First-principles data

[r2SCAN] BaSrTi2O6 (BST 50/50) (space group Fm-3m, No. 225): calculated band gap = 2.23 eV [experiment: Ba0.5Sr0.5TiO3 (alloy, Pm-3m): optical gap = 3.2 eV (film, spin-coated at 8000 rpm on Si, annealed at 850 C, Tauc plot from reflectance)]
[PBEsol] InSb (indium(III) antimonide) (space group P4/mmm, No. 123), using the BiSb cell parameters (remark: doubtful): mean Fermi velocity = 10.01 10⁵ m/s
[HSE06] Sc2GaAl3N6 (space group P-1, No. 2) (remark: doubtful: it includes the strain energy of another functional's geometry): energy relative to the C2/m order with 57% unlike pairs = -24.59 meV/atom
[MACE-MPA-0 (machine-learned potential)] NbAu2 (space group P6/mmm, No. 191), P = 3 GPa: volume = 17.2 Å³ per atom [experiment: NbAu2 (P6/mmm) at ambient pressure: volume = 16.69 Å³/atom (diffraction)]
[PBE] BaSrZr2O6 (space group Pmm2, No. 25): mean electron mass = 0.50 electron masses
[PET-OMAD-S (machine-learned potential)] Y2Sc2InN5 (space group R3m), -0.75% uniaxial strain along [0001]: energy relative to the unstrained cell = 0.704 meV/atom, uniaxial stress, positive in tension = -2.323 GPa
[PBE] WCr3N4 (space group P-6m2, No. 187) (remark: doubtful): density of states within about 0.2 eV of the Fermi level = 0.685 states/eV per atom
[optB88-vdW] TiMoTe4 (space group P-6m2, No. 187), P = 6 GPa: density of states at the Fermi level = 0.297 states/eV per atom
[PBEsol] La3TaO7 (space group C2221, No. 20) (remark: doubtful): mean electron mass = 1.27 electron masses
[SevenNet-l3i5 (machine-learned potential)] SrSnHf2O6 (space group P4/mmm, No. 123): energy of formation = -2.89 eV per atom
[PBEsol] Al3PAs2 (space group P3m1, No. 156), under biaxial strain of +1.5% in the (0001) plane, other dimensions fixed: calculated band gap = 1.34 eV
[PBE+U] Na4CrNi3O8 (space group R-3m, No. 166): volume = 10.3 Å³ per atom
[r2SCAN] MgSnS3 (space group P1): energy of formation = -0.83 eV per atom
[PBE+D3(BJ)] AgCuF4 (space group P21/c, No. 14), under +1.2% shear between [001] and [010] (remark: doubtful): longest distance from F to its first shell of neighbours = 1.868 Å
[PET-OMat-S (machine-learned potential)] Ce2Cl3Br3 (space group Pm, No. 6): shear modulus (Hill average) = 13.70 GPa, Young's modulus (Hill average) = 35.06 GPa
[PET-OMAD-S (machine-learned potential)] SnSi4Ge5 (space group R3m, No. 160): bulk modulus = 69 GPa
[PET-OMat-S (machine-learned potential)] LaYAu2Bi4 (space group P4mm, No. 99), under uniaxial strain of -1% in the [100] direction: volume = 27.5 Å³ per atom
[EAM (force field)] Fe2Ni (space group Cmme): volume = 11.4 Å³ per atom
[SevenNet-0+D3(BJ) (machine-learned potential)] Na2PdF6 (space group Fm-3m, No. 225) (remark: without LO-TO splitting): top optical phonon = 603 cm⁻¹
[PET-MAD-S 1.6 (machine-learned potential)] TaNbC2 (space group Cm, No. 8), under uniaxial strain of -3% in the [100] direction: volume = 11.1 Å³ per atom
[PBE] LaNbO4 (space group I41/a): mean electron mass = 3.54 electron masses
[LDA] Si3N4 (space group P63/m), at 15 GPa, started as P63/m: calculated band gap = 4.36 eV [experiment: Si3N4 (amorphous) at ambient pressure: band gap = 5.0 eV (stoichiometric)]
[PBE] Zr3Ti3MoN7 (space group Cm, No. 8): energy of formation = -1.48 eV per atom
[PET-MAD-S 1.6 (machine-learned potential)] HfZrSiPd (space group Pm, No. 6): lowest optical phonon at the zone centre (negative if imaginary) = 87.50 cm⁻¹